β-O, +1% biaxial strain in the (0001) plane
functional: r²SCAN+D3(BJ)+SOC
net spin moment: 1.00 Bohr magnetons per atom

ZrPt$_{2}$In (Pm$\bar{3}$m, no. 221)
functional: PET-OMAD-S (machine-learned potential)
average volume per atom: 18.1 Å³/atom

Zr$_{2}$Al$_{3}$ (Cmcm, no. 63)
functional: r²SCAN+rVV10
calculated VBM–CBM gap: 0.00 eV

NbV3Ge8 (Immm)
functional: PET-OMat-S (machine-learned potential)
formation energy from the elements: -0.14 eV atom⁻¹

AlBiO$_{3}$ (C2/m, no. 12), +2% biaxial strain in the (001) plane
functional: DFT (r2SCAN)
CBM effective mass: 0.74 m_e

TaV2N3 (R32)
functional: DFT (r2SCAN)
unit-cell parameter a: 4.873 Å
c: 8.169 Å
mass per unit volume: 9.633 g/cc
mean NN distance: 2.100 Å

Sc$_{2}$C (P$\bar{3}$m1, no. 164), -1.5% biaxial strain in the (0001) plane
functional: DFT (LDA)
average volume per atom: 16.6 Å³/atom

Ti$_{2}$FeCu$_{9}$ (P4/mmm, no. 123)
functional: hybrid DFT (HSE06)
remark: doubtful: it relaxed to a cell whose proportions differ from the given one's by over 8%
average DOS within approximately ±0.4 eV of the Fermi level: 0.420 states/eV per atom
spin polarization near E$_{F}$: -2.52 %
largest on-site spin moment: 3.543 μ_B

Y$_{2}$Ni$_{3}$AlGe$_{4}$ (P$\bar{4}$m2, no. 115)
functional: DFT (r2SCAN)
average volume per atom: 16.3 Å³/atom

Sr2SnCl8 (C2/m)
functional: hybrid DFT (HSE06)
CBM effective mass: 0.69 m_e

SnCd$_{2}$STe$_{2}$ (C2/m, no. 12)
functional: DFT (r2SCAN)
average DOS within approximately ±0.4 eV of the Fermi level: 0.129 states/eV per atom

Ac2O3 (P-3m1)
functional: OFR2
average volume per atom: 17.9 Å³/atom
experiment: volume = 18.16 Å³/atom (diffraction)

MnB$_{2}$ (P6/mmm, no. 191), +2.4% uniaxial strain along [0001]
functional: MACE-MPA-0 (machine-learned potential)
average volume per atom: 7.3 Å³/atom
experiment: unstrained MnB2 (P6/mmm): volume = 7.93 Å³/atom (diffraction)

PtSe$_{2}$ (Pa$\bar{3}$, no. 205)
functional: r²SCAN+rVV10
remark: doubtful: two programs disagree under rev-vdW-DF2
total-energy difference E − E_P21/c: 99.32 meV/atom

FeMn$_{3}$Pd$_{3}$ (P1, no. 1)
functional: DFT (PBEsol)
average DOS within approximately ±0.4 eV of the Fermi level: 1.019 states/eV per atom
largest on-site spin moment: 3.534 μ_B

U$_{2}$OsC$_{2}$ (I4/mmm, no. 139), +2.4% biaxial strain in the (001) plane
functional: DFT (r2SCAN)
remark: doubtful
average volume per atom: 15.5 Å³/atom

V$_{2}$MoAl (P4$_{2}$/mmc, no. 131), -0.5% uniaxial strain along [110]
functional: MACE-MPA-0 (machine-learned potential)
strain energy: 0.193 meV/atom
stress along the uniaxial loading direction (positive for tension): -0.832 GPa

NpSe$_{2}$ (P4/nmm, no. 129)
functional: DFT (r2SCAN)
average DOS within approximately ±0.2 eV of the Fermi level: 0.296 states/eV per atom
spin polarization near E$_{F}$: 47.20 %
largest on-site spin moment: 3.740 μ_B

NiPdIn$_{2}$ (Pmm2, no. 25), -1% biaxial strain in the (001) plane
functional: DFT (r2SCAN)
average DOS within approximately ±0.4 eV of the Fermi level: 0.382 states/eV per atom
strain energy: 2.103 meV/atom
avg. in-plane stress (+ = tension): -2.089 GPa

WAl$_{5}$ (R32, no. 155)
functional: WC
average DOS within approximately ±0.2 eV of the Fermi level: 0.263 states/eV per atom

Pd$_{7}$PbAs$_{2}$ (I4/mmm, no. 139)
functional: DFT (r2SCAN)
formation energy from the elements: -0.37 eV atom⁻¹

LiCrSe2 (P-3m1)
functional: TPSS
net spin moment: 0.75 Bohr magnetons per atom

RhAl$_{2}$Cu$_{2}$ (P4/m, no. 83), -1% biaxial strain in the (001) plane
functional: DFT (PBEsol)
unit-cell parameter a: 6.155 Å
c: 3.408 Å
mass per unit volume: 7.303 g/cc
mean NN distance: 2.551 Å
shortest Cu nearest-neighbour distance: 2.533 Å
maximum first-shell bond length around copper: 2.812 Å

rock-salt GaP (Fm-3m)
functional: GAM
average volume per atom: 17.1 Å³/atom
experiment: GaP (F-43m): volume = 20.24 Å³/atom (diffraction)

CdC$_{2}$N$_{2}$S$_{2}$ (C2/c, no. 15)
functional: PET-OMAD-S (machine-learned potential)
lowest ω$_{opt}$(Γ) (< 0 if imaginary): 52.54 cm^-1

Ag$_{2}$MnSeO$_{6}$ (R3, no. 146), spins parallel
functional: DFT (PBEsol)
average volume per atom: 11.7 Å³/atom

LaPtAuZn$_{2}$ (P4/nmm, no. 129)
functional: PET-MAD-S 1.6 (machine-learned potential)
remark: doubtful: it relaxed to a cell whose proportions differ from the given one's by over 8%
lowest ω$_{opt}$(Γ) (< 0 if imaginary): 36.75 cm^-1

Rh$_{4}$NiCu$_{5}$ (P3m1, no. 156), -1% biaxial strain in the (0001) plane
functional: DFT (PBEsol)
remark: doubtful
average DOS within approximately ±0.2 eV of the Fermi level: 0.995 states/eV per atom

MgAg2TeSe4 (Imma), +0.5% biaxial strain in the (010) plane
functional: SevenNet-0 (machine-learned potential)
strain energy: 0.202 meV/atom
avg. in-plane stress (+ = tension): 0.278 GPa

Ir$_{2}$AgCu$_{3}$Al$_{2}$ (R3m, no. 160), +2% biaxial strain in the (0001) plane
functional: DFT (PBEsol)
average volume per atom: 13.7 Å³/atom

Pd$_{2}$Si (P$\bar{6}$2m, no. 189), -1.5% uniaxial strain along [11-20]
functional: DFT (r2SCAN)
unit-cell parameter a: 6.473 Å
c: 3.530 Å
mass per unit volume: 9.467 g/cc
mean NN distance: 2.446 Å
shortest Pd nearest-neighbour distance: 2.389 Å
maximum first-shell bond length around palladium: 2.856 Å
experiment: unstrained Pd2Si (Fe2P type (C22), P-62m): a = 6.497 Å (Pd-rich limit); unstrained Pd2Si (Fe2P type, P-62m): density = 9.589 g/cm³ (X-ray density)

Na2HgSiSSe3 (Cm), on the lattice of Ag2HgSiSSe3
functional: DFT (PBEsol)
E$_{onset}$ (α = 10 μm⁻¹): 1.933 eV
reflectivity at 589 nm: 29.38 %
589 nm refractive index: 3.175
imaginary part of the refractive index at 589 nm: 0.744
193 nm refractive index: 2.285
imaginary part of the refractive index at 193 nm: 1.547